beta-Li₂SO₄ (No. 14) by SevenNet-0 (machine-learned potential) → volume 12 Å³/atom; vs experimental value: volume = 11.70 Å³/atom (diffraction)
Ge1 Pd1 Ti1 (No. 189) by PBEsol → lattice constant a 6.558 Å, lattice constant c 3.685 Å, density 8.237 g/cm³, mean distance to the nearest neighbour 2.550 Å, shortest distance between two atoms 2.467 Å; vs experimental value: a = 6.603, c = 3.7 Å (X-ray diffraction)
Cu5 S4 Te2 Zn1 (No. 156), P(S) defect (site 3 of 4), 8.33% P by PBE+D3(BJ) (remark: doubtful) → lattice constant c 18.72 Å
Ti2GeSi3 (C2), (100) surface, 8.5 Å film by PBE → work function 4.2 eV
AlInO3 (R3c), (11-20) surface, 5.2 Å film by WC → electron affinity 4.8 eV
Ge4 Si2 Ta3 (No. 5), (001) surface, 20.0 Å film by PET-OMat-S (machine-learned potential) → surface energy 1.7 J/m2
BaPbGe2 (C2/m) by r²SCAN → mean distance from Pb to its 12 nearest neighbours 3.412 Å, mean distance from Ge to its 12 nearest neighbours 3.404 Å
Na2 Nb1 O6 Ta1 (No. 5), Hg(Na) defect (site 2 of 2), 25% Hg by HSE06 (remark: doubtful) → theoretical widest gap near the Fermi level 1.871 eV
Hf1 In2 Zr1 (No. 11), (010) surface, 10.2 Å film by LDA (remark: doubtful: it includes the strain energy of another functional's geometry) → surface energy 1.6 J/m2
Fe2 Ni1 Pt1 (No. 123) by PBE (remark: doubtful: it includes the strain energy of another functional's geometry) → energy of formation -0.2 eV/atom
Hf2 S4 Te2 Zr1, free-standing 2D crystal by HSE06@PBE → ionization energy 6.0 eV
InGaAl2N4 (P1) by PBE → energy of mixing from GaAlN2 and InAlN2 in the Cm structure 14.87 meV/atom